We ran HSE06 on the (100) facet of ordered HgS0.4Se0.4Te0.2 (space group I-4m2, #119) (8.7 Å slab) and found that its calculated bandgap is 1.17 eV.
When a neutral cobalt-site vacancy in copper cobalt oxide CuCo2O4 (space group Fd-3m, #227) (28-atom cell, μi = μi(pure element)) is calculated with r2SCAN, the E_form is 3.88 eV.
When Au substituting for Ge in Cu2GeS3 (space group Imm2) (1 in 5) is calculated with PBEsol, the substitutional energy is 1.26 eV.
We ran optB88-vdW on a zinc substitutional on aluminum (site 1 of 4) in Ga4Al4N7As (space group Cm, #8) (1-in-8 replacement) and found that its D(E) averaged from about 0.4 eV below to about 0.4 eV above EF is 0.018 states/eV per atom.
When Pt7ZnCu intermetallic (space group P312, #149) is calculated with PET-OMAD-S (machine-learned potential), the polycrystalline shear wave velocity is 1.929 km/s and the Debye characteristic temperature from elastic data is 265.6 K.
When neutral nitrogen in an interstitial position in Mg7Au intermetallic (space group Fm-3m, #225) (Au-rich limit, 64-atom supercell) is calculated with HSE06 (remark: doubtful: it includes the strain energy of another functional's geometry), the E_form is -1.15 eV.
We ran N12 on a germanium substitutional on silicon (site 2 of 3) in Hf2WSi3C6 (space group P3m1, #156) (1-in-9 replacement) and found that its D(E) averaged from about 0.4 eV below to about 0.4 eV above EF is 0.213 states/eV per atom.
When the barium calcium tantalum oxide Ba2CaTaO6 (space group C2/m, #12) is calculated with r2SCAN, the lattice constant a is 10.42 Å, the b is 6.004 Å, the cell length c is 6.052 Å, the ρ is 6.365 g cm⁻³, the mean NN distance is 2.170 Å and the conventional unit cell angle β is 125.4 degrees.
When a calcium substitutional on titanium in alpha-TiCr2 (1-in-8 replacement) is calculated with HSE06, the substitutional energy is 4.92 eV.
We ran rev-vdW-DF2 on a tin substitutional on gallium in a sheet of nickel gallium telluride Ni3GaTe2 (25% Sn doping) and found that its work function φ is 4.45 eV.
We ran r2SCAN on the scandium titanium nitride Sc4TiN4 (space group I4/m, #87) and found that its lattice constant a is 7.014 Å and its cell length c is 4.501 Å.
We ran PET-OMat-S (machine-learned potential) on the calcium zinc platinum germanide CaZnPtGe2 (space group I-4m2, #119) and found that its enthalpy of formation is -0.55 eV per atom.
We ran AM05 on the (010) surface of ZrGa2 (space group Cmmm) (6.4 Å film) and found that its calculated bandgap is 0.00 eV.
When the (010) surface of InGaBP3 (space group Cm) (3.7 Å film) is calculated with HSE06, the electron affinity is 3.46 eV.
When a neutral S-on-Te antisite (site 1 of 3) in WMo3S2Te6 (space group Pmm2) (24-atom cell) is calculated with rev-vdW-DF2, the calculated width of the largest electronic gap close to EF is 0.567 eV and the calculated electronic gap between occupied and empty levels is 0.567 eV.
When the (001) facet of Ca2SiO4 (space group C2/c, #15) (8.9 Å slab) is calculated with HISS, the calculated bandgap is 6.27 eV.
We ran PET-MAD-S 1.6 (machine-learned potential) on CsCl-type KF and found that its atomic volume is 16.1 Å^3/atom. As measured, KF (Fm-3m) has a volume of 19.11 Å³/atom (diffraction).
When a neutral In vacancy in a sheet of InGa3Se4 (32-atom cell) is calculated with LDA (remark: doubtful), the work function φ is 5.84 eV.
We ran HSE06 on the (100) facet of LaRhAsO (space group P4/nmm, #129) (8.2 Å slab) (remark: doubtful: it includes the strain energy of another functional's geometry) and found that its surface energy per unit area is 0.91 J m-2.
When a neutral iron antisite on the nickel site in FePtNi2 intermetallic (space group I4/mmm, #139) (32-atom cell, μi = μi(pure element)) is calculated with HSE06 (remark: doubtful: it includes the strain energy of another functional's geometry), the E_form is -0.12 eV.
When the molybdenum platinum silicide MoPt2Si3 (space group Pmc21, #26) is calculated with r2SCAN, the D(E) averaged from about 0.4 eV below to about 0.4 eV above EF is 0.204 states/eV per atom.
We ran PET-MAD-S 1.6 (machine-learned potential) on ordered Rb0.5Na0.5Mg0.75Cd0.25Bi (space group Fmm2, #42) and found that its VRH shear modulus G is 11.16 GPa, its modulus of elasticity (Hill average) is 27.99 GPa, its maximum zone-centre phonon frequency ω_max of the modelled cell is 267.9 1/cm, its energy relative to the composition-weighted average of RbNaMg2Bi2 and RbNaCd2Bi2 in their P4mm forms is -3.723 meV/atom, its VRH Poisson's ratio is 0.254 and its vL (polycrystal) is 2.580 km/s.
When Co substituting for Pd in Pd2AgZn (space group Fm-3m) (1 in 16) is calculated with HSE06 (remark: doubtful: the run may have ended in a false, metastable or unconverged electronic or spin state), the D(E) averaged from about 0.4 eV below to about 0.4 eV above EF is 0.256 states/eV per atom, the spin polarization near the Fermi level is -13.34 %, the total spin moment per cell is 2.792 μ_B and the highest spin moment of any atom is 2.615 μ_B.
We ran r2SCAN on an arsenic substitutional on selenium (site 2 of 3) in Tl2GeSe3 (space group P-1, #2) (1-in-18 replacement) and found that its substitutional energy is 1.96 eV.